| compound | space group | case | measured | theory | result |
|---|---|---|---|---|---|
| GeF$_2$ (germanium difluoride) | P4$_1$2$_1$2 | - | GeF2 (P212121): volume 16.73 Å³/atom (diffraction) | DFT (PBEsol) | V/N 16 Å^3/atom |
| tetragonal iron telluride | P4/nmm | free-standing 2D crystal, 4 layers thick | - | rev-vdW-DF2 | mean NN distance 2.561 Å; thickness d from the bottommost to the topmost atom 23.28 Å; mean interlayer d-spacing 6.533 Å |